ordered ZnS0.6Se0.4 (R3m, rhombohedral), uniaxial strain ε = -1.2% along [1-100]; PET-OMat-S (machine-learned potential); volume: 21.4 Å³/atom
Cl6 In1 Li1 Tl2 (P-3m1, trigonal), uniaxial strain ε = +1% along [0001]; PBE; energy relative to the unstrained cell: 0.114 meV/atom; uniaxial stress, positive in tension: 0.252 GPa
Nb1 P1 (P-6m2, hexagonal); r²SCAN; energy of formation: -1.11 eV/atom
Ag2 Ga2 S1 Se3 (P3m1, trigonal); r²SCAN+D4; volume: 23.8 Å³/atom
ordered Ge0.5Si2.5N4 (I-4, tetragonal); PBEsol; lowest optical phonon at the zone centre (negative if imaginary): 217.8 cm⁻¹; mean electronic relative permittivity: 4.901; long-wavelength refractive index (mean over directions): 2.214; birefringence (extraordinary less ordinary index): 0.001
Cl1 N1 Sr2 (R-3m, rhombohedral); PBE+D4; volume: 23.0 Å³/atom; vs measured: volume 22.81 Å³/atom (diffraction)
Al1 Ga1 In2 O6 (Cm, monoclinic), +2% isotropic strain within the (001) plane; SevenNet-0 (machine-learned potential); volume: 12.6 Å³/atom
Fe2 O3 (R-3c, rhombohedral), +0.5% isotropic strain within the (10-10) plane; rigid-ion Morse (force field); energy relative to the unstrained cell: 0.580 meV/atom; mean in-plane stress, positive in tension: 1.928 GPa
rock-salt YAs (Fm-3m), -1.5% uniaxial strain along [001]; PBEsol; lowest optical phonon at the zone centre (negative if imaginary): 187.5 cm⁻¹
TaNbP2 (P-6); PET-OMat-S (machine-learned potential); elastic constant C44: 61.63 GPa
Cu3Au-type TiZn3; PBEsol; volume: 14.3 Å³/atom; vs measured: volume 15.20 Å³/atom (diffraction)
ordered Ge0.3Si0.7 (Cm, monoclinic), uniaxial strain ε = +2.4% along [100]; Tersoff (force field); volume: 21.0 Å³/atom
NiAs-type MoN (P63/mmc); PBEsol (remark: without LO-TO splitting); top optical phonon: 589 cm-1
ordered Hf0.25Zr0.75O2 (I-42m, tetragonal), +0.75% isotropic strain within the (110) plane; PBEsol; mean electron mass: 0.80 m_e
Ag2 In1 Sn1 (P3m1, trigonal), +1.6% (0001) biaxial strain, out-of-plane dimension fixed; PBEsol; mean in-plane stress, positive in tension: 2.236 GPa
Al1 N3 Zr4 (P63/mmc, hexagonal), pressure: 10 GPa; LDA; volume: 13.1 Å³/atom
Cs2SnPbCl3Br3 (Pm); HSE06@PBE; calculated band gap: 1.94 eV
Al2 Ga1 In2 P5 (Cm, monoclinic); PBE; shortest distance from P to its first shell of neighbours: 2.378 Å; longest distance from P to its first shell of neighbours: 2.576 Å
NaCl-type TmN; PBE; volume: 14.0 Å³/atom; vs measured: volume 13.90 Å³/atom (diffraction)
ordered InSb0.25As0.75 (P-43m, cubic); MS2; energy of formation: -0.18 eV/atom
Al1 N5 Sc2 Y2 (R3m, rhombohedral); PBE; volume: 12.2 Å³/atom
Bi3 Sr4 (I-43d, cubic), uniaxial strain ε = +2.4% along [111]; PET-MAD-S 1.6 (machine-learned potential); energy relative to the unstrained cell: 1.775 meV/atom; uniaxial stress, positive in tension: 0.656 GPa
Au1 Sn4 (Ccce, orthorhombic), uniaxial strain ε = +1.2% along [001]; LDA; longest distance from Au to its first shell of neighbours: 2.867 Å; mean transverse strain: -0.396 %
Se2 Ta3 Te6 W1 (P3m1, trigonal); r²SCAN (remark: doubtful); density of states within about 0.4 eV of the Fermi level: 0.550 states/eV per atom